First-principles data

When a neutral vacant selenium site (Va_Se) in LiSr3AlSb2Se2 (space group P2/m) (at the Se-rich extreme) is calculated with r2SCAN+rVV10, the defect formation energy is 5.21 eV.

When Ba3ScPt2Zn2O3 (space group P4/nmm) is calculated with DFT-r2SCAN, the volume is 20.7 Å³ per atom.

When Lu3Zr4Pd4 (space group I4/mmm) is calculated with DFT-r2SCAN, the calculated band gap is 0.00 eV.

We ran DFT-HSE06 on Be4TeS3 (space group Pmc21) and found that its calculated band gap is 3.70 eV.

When Pd6SnSi2 (space group P-6) is calculated with DFT-r2SCAN, the volume is 15.1 Å³ per atom.

We ran DFT-r2SCAN on a (130)-oriented YHf2GaN surface (space group Cmcm) and found that its work function is 3.39 eV.

We ran DFT-r2SCAN on V4B11 (space group P6/mmm) and found that its volume is 7.5 Å³ per atom.

When SrAlTaO5 (space group C2/c) is calculated with DFT-HSE06, the calculated least direct gap is 5.63 eV and the calculated band gap with spin-orbit coupling is 5.47 eV.

We ran DFT-r2SCAN on the (01-12) surface of CaLaLuO2F4 (space group P3m1) and found that its surface energy is 0.68 J/m².

When CaSc7V7O28(SO4) (space group Fmm2) is calculated with DFT-HSE06, the energy of formation is -2.90 eV per atom.

As measured, AgVP2Se6 (C2) has a saturation moment per atom of 0.15 μB (isothermal magnetization). When AgVP2Se6 (space group P1) is calculated with r2SCAN+rVV10, the net moment is 0.20 μB per atom.

When Lu21In6HfN28 (space group R-3) is calculated with DFT-r2SCAN, the bulk modulus is 190 GPa.

We ran DFT-r2SCAN on Ti4Ta3Tc9 (space group Pm-3m) (no spin) and found that its density is 11.07 g/cm³, its cohesive energy is 6.72 eV/atom and its states at Fermi level is 0.565 per eV per atom.

When a (101)-oriented Rh3PdIn4 surface (space group I4/mmm) is calculated with DFT-r2SCAN (remark: on the RhIn side of (101), nearest to Rh), the barrier to splitting gaseous H2 in r2SCAN is 0.1 eV.

We ran DFT-r2SCAN on cesium vanadium trioxide (space group Pbcm) and found that its energy of formation is -2.56 eV per atom.

When a (10-1)-oriented Fe3Al4 surface (space group C2/m) is calculated with DFT-r2SCAN, the work function is 4.33 eV.

When HfVO3 (space group R-3) is calculated with r2SCAN+U, the energy of formation is -3.13 eV per atom.

In the lab, InPO4 (orthorhombic, Cmcm) shows a band gap of 4.5 eV. We ran DFT-r2SCAN on indium orthophosphate (space group Pnma) and found that its calculated band gap is 3.74 eV.

We ran DFT-HSE06 on Lu2MgGeO6 (space group P21/c) and found that its volume is 10.7 Å³ per atom.

When Ni7Zn3 (space group Cmmm) is calculated with DFT-r2SCAN, the density is 9.06 g/cm³, the energy above competing phases is 29 meV/atom, the cohesive energy is 3.82 eV/atom and the states at Fermi level is 0.68 per eV per atom.

We ran DFT-r2SCAN on Ba32Y16CuO48F15 (space group Cm) and found that its volume is 18.8 Å³ per atom.

We ran DFT-PBEsol on davemaoite (monocalcium silicate) (space group Pm-3m) and found that its net moment is 0.00 μB per atom.

When Sr2Ir3Ga (space group R-3m) is calculated with DFT-r2SCAN, the shear modulus is 49 GPa and the Young's modulus is 131 GPa.

When CNAS (Ca3Al3NbSi2O14) is calculated with r2SCAN+U, at the ground state's structure, the estimated depth of Ce³⁺'s 5d level below the conduction band is 0.09 eV.

We ran r2SCAN+rVV10 on the (111) face of vacancy-ordered double perovskite potassium hexachlorotitanate(IV) (space group Fm-3m) and found that its semilocal ionisation energy is 7.00 eV and its semilocal electron affinity is 4.65 eV.

We ran DFT-r2SCAN on Ba4AgTa3O12 (space group R-3) and found that its shear modulus is 36 GPa and its Young's modulus is 99 GPa.

We ran r2SCAN+rVV10 on YAlI6 (space group Fdd2) and found that its bulk modulus is 14 GPa.

We ran DFT-r2SCAN on Th2Ni3 (space group Cmcm) and found that its density is 10.92 g/cm³, its energy above competing phases is 9 meV/atom, its cohesive energy is 5.54 eV/atom and its states at Fermi level is 0.83 per eV per atom.

When CuV2O5 (space group P-1) is calculated with r2SCAN+U, the volume is 11.4 Å³ per atom.

When MgAl7Sb8 (space group F-43m) is calculated with DFT-r2SCAN, the shear modulus is 18 GPa and the Young's modulus is 49 GPa.

We ran DFT-r2SCAN on Zn3Ga7Ge3N13 (space group P63) and found that its electronic permittivity by r2SCAN is 5.61.

When spinel cadmium aluminum oxide is calculated with DFT-HSE06, the calculated band gap is 4.52 eV.